First-principles data

Calculations on FeOCl in Pmmn with vdW-DF3-opt2 yield a volume of 15.9 Å³ per atom. As measured, it has a volume of 16.47 Å³/atom (diffraction).

With RPBE, we obtain for CaMg2Bi2 intermetallic in P-3m1, #164 a volume of 31.9 Å³ per atom. Experimentally, it has a volume of 29.76 Å³/atom (diffraction).

With OFR2, we obtain for Rh2Si in Pnma a volume of 13.0 Å³ per atom.

With rVV10, we obtain for β-Ti3Au in Pm-3n a volume of 16.9 Å³ per atom. Experiment gives it a volume of 16.54 Å³/atom (diffraction).

With vdW-DF2, we obtain for K3Ta2AsSe11 in Cc, #9 a volume of 31.1 Å³ per atom. Experimentally, it has a volume of 27.78 Å³/atom (diffraction).

Calculations on calcite-type gallium borate with BLYP yield a volume of 9.2 Å³ per atom. Experiment gives GaBO3 (R-3c) a volume of 8.53 Å³/atom (100 K, diffraction).

Calculations on CsSbS2 in P21/c, #14 with r²SCAN+rVV10 yield a volume of 32.1 Å³ per atom. As measured, it has a volume of 32.64 Å³/atom (diffraction).

With RPBE, we obtain for Dy4GaSbS9 in Aea2, #41 a volume of 23.1 Å³ per atom. In experiments on it, the volume is 21.73 Å³/atom (293 K, diffraction).

Calculations on SrSn2Se4 in Fdd2 with r²SCAN+D3 (remark: it relaxed far from the starting structure) yield a volume of 30.0 Å³ per atom. Experimentally, it has a volume of 28.99 Å³/atom (293 K, diffraction).

With revPBE, we obtain for Fe2B2O5 in P-1 a volume of 10.2 Å³ per atom.

With SCAN, we obtain for W10O29 in P2/m a volume of 13.8 Å³ per atom. As measured, it has a volume of 13.67 Å³/atom (diffraction).

With OFR2, we obtain for Ir3Ge7-type molybdenum antimonide a volume of 21.9 Å³ per atom.

Calculations on B2 nickel monoaluminide with r2SCAN meta-GGA yield a volume of 11.7 Å³ per atom. Experimentally, it has a volume of 11.96 Å³/atom (diffraction).

Calculations on rock-salt strontium selenide with DFT (PBEsol) yield a volume of 29.8 Å³ per atom. Experimentally, SrSe (Fm-3m) has a volume of 30.23 Å³/atom (diffraction).

With HSE06+D3, we obtain for tetrapotassium hexaniobate in Pna21, #33 a volume of 15.0 Å³ per atom. Measurements on K4Nb6O17 (Pna21) find a volume of 15.55 Å³/atom (diffraction).

With r²SCAN-L, we obtain for beta-beryllium iodide a volume of 35.3 Å³ per atom. As measured, BeI2 (I41/acd) has a volume of 33.01 Å³/atom (diffraction).